Calculated properties

CsTaO2Br2 (P-62m) was studied in r2SCAN+rVV10, where its bulk modulus equals 30 GPa. Within r2SCAN+rVV10, HgPt2I6 (P-1) is found to have a volume of 35 Å³ per atom. RbNi3O6 (C2/m) was studied in r2SCAN (remark: the magnetic order is undecided), where its magnetic moment equals 0.0 μB per atom. potassium hexafluoroniobate(V) (KNbF6) (Fm-3m) was studied in r2SCAN, where its volume equals 24 Å³ per atom. Experimentally, KNbF6 (P-4c2) has a volume of 16.85 Å³/atom (diffraction). RbZnSb (P63/mmc) was studied in r2SCAN, where its volume equals 34 Å³ per atom. Li2GeO3 (Aem2) was studied in r2SCAN, where its magnetic moment equals 0.0 μB per atom. LiLa4CoO8 (C2/m) was studied in r2SCAN+U, where its computed band gap equals 2.6 eV. Within r2SCAN with independent particles and HSE06's gap, at long wavelengths, CaEu4Br4F6 (I4/mmm) (gap: HSE06, wavelength: 589, thickness: 500) is found to have a long-wave refractive index by independent particles of 1.79 and a long-wave birefringence by independent particles of 0.055. Within r2SCAN, YbBe2 (Fd-3m) is found to have a shear modulus of 57 GPa and a Young's modulus of 134 GPa. calcium silicofluoride (CaSiF6) (R-3) was studied in PBE0, where its formation energy equals -3.7 eV per atom. Experiment gives CaSiF6 (tetragonal) a formation enthalpy of -2824 kJ/mol (298.15 K). Within r2SCAN+U, Rb2KFeF5 (Pmm2) is found to have a volume of 18 Å³ per atom. Within r2SCAN+rVV10, CsRuO3 (P-6m2) is found to have a formation energy of -1.4 eV per atom. Within r2SCAN, Y2Co3Ga (R-3m) (no spin) is found to have a density of 7.54 g/cm³, a cohesive energy of 4.34 eV/atom and a states at Fermi level of 0.826 per eV per atom. cuprous tetrafluoroborate (CuBF4) (Cmcm) was studied in HSE06, where its computed least direct gap equals 3.88 eV. Within r2SCAN+U, orthorhombic perovskite CaCoO3 is found to have a volume of 11 Å³ per atom. Within PBE force theorem, CrGeO4 (I41/a) (transition: Curie) is found to have a Curie-Weiss temperature by the force theorem of 394 K, a magnon bandwidth by the force theorem of 185 meV and a spin-wave stiffness by the force theorem of 172 meV Å². Within r2SCAN+rVV10, TiOTe (P4/nmm) is found to have a magnetic moment of 0.0 μB per atom. In2Cr6Se5S7 (Imm2) was studied in r2SCAN, where its volume equals 22 Å³ per atom. Ca2Co3Ru3B4 (Imm2) was studied in r2SCAN, where its largest atomic moment equals 0.21 μB, its magnetisation equals 0.06 T, its size of the spin polarisation at Fermi level equals 19 % and its lead of parallel spins over the best other order equals 1 meV per magnetic atom. Within r2SCAN, Hg2Pd3TiSe6 (P-3m1) is found to have a formation energy of -0.6 eV per atom. Within r2SCAN, Sc2Ti2IrB5 (Cmcm) (remark: the magnetic order is undecided) is found to have a magnetic moment of 0.1 μB per atom. Ba3Ag2AuP3 (Cmcm) was studied in r2SCAN+rVV10, where its volume equals 26 Å³ per atom. K2LaIO6 (P63/mmc) was studied in r2SCAN, where its formation energy equals -1.7 eV per atom. Within r2SCAN+rVV10, AlO(OH)·H2O (Pc) is found to have a magnetic moment of 0.0 μB per atom.